First-principles data

crystal; space group; case; observed; method; theoretical band gap [eV]
Mg2Cd3Te5; Imm2; (100) surface, 9.2 Å film; Cd0.6Mg0.4Te (alloy, F-43m): band gap = 2.35 eV (film, 5 K); HISS; 2.98
BaZn2Sb2 (barium zinc antimonide); -; (100)-oriented film, film thickness ~13 Å, plane indexed on the ordered lattice; -; optB88-vdW; 0.00
Li2SiTeSe2; Cmc21; -; -; WC; 1.92
In2AlNAs2; P3m1; -; -; HSE06; 0.00